Simulation summary

When K3Na2AuO2Te (P-4m2) (-1% biaxial strain in the (001) plane) is calculated with r²SCAN, the V/N is 26.4 Å³/atom.
When ZrSn<sub>2</sub>S<sub>6</sub> (P-31c) is calculated with r²SCAN+D3(BJ), the V/N is 23.2 Å³/atom.
When Pt<sub>3</sub>PdIn<sub>2</sub> (P4/mmm) is calculated with PBEsol, the V/N is 16.4 Å³/atom.
When K<sub>4</sub>Au<sub>2</sub>PBi (Amm2) (+2% uniaxial strain along [100]) is calculated with PET-OMAD-S (machine-learned potential), the V/N is 31.6 Å³/atom.
We ran SOGGA11 on Mg<sub>4</sub>Pt<sub>2</sub>PdAg (R-3m) and found that its V/N is 16.7 Å³/atom.
We ran PBEsol on 4H-zinc sulfide (-3% uniaxial strain along [1-100]) and found that its V/N is 18.9 Å³/atom. In experiments on unstrained ZnS (4-layer polytype, P63mc), the volume is 19.81 Å³/atom (diffraction).
When TiNi<sub>4</sub>Al<sub>5</sub> (P4/mmm) is calculated with r²SCAN, the V/N is 12.6 Å³/atom.
We ran rev-vdW-DF2 on GaSF (Amm2) and found that its V/N is 19.1 Å³/atom.
We ran r²SCAN+D3(BJ) on C2HgN2Se2 (C2/m) (at 1 GPa) and found that its V/N is 20.1 Å³/atom.
We ran r²SCAN+rVV10 on Ta2W6NbCo (Amm2) and found that its V/N is 15.9 Å³/atom.
When anticotunnite magnesium germanide is calculated with MACE-MPA-0 (machine-learned potential), the V/N is 20.2 Å³/atom.
When HfZrNi8As4 (Cmmm) is calculated with r²SCAN, the V/N is 13.1 Å³/atom.
We ran PBEsol on Ta2TiO6 (C2/m) (C2/m order with 67% unlike pairs) (remark: doubtful) and found that its V/N is 11.3 Å³/atom.
When BaNiF6 (R-3m) is calculated with r²SCAN-L, the V/N is 13.4 Å³/atom.
We ran HSE06 on Al<sub>7</sub>NSb<sub>6</sub> (I-4m2) and found that its V/N is 25.5 Å³/atom.
When NbTa<sub>3</sub>Co<sub>7</sub>Cu (P3m1) is calculated with MACE-MPA-0 (machine-learned potential), the V/N is 12.9 Å³/atom.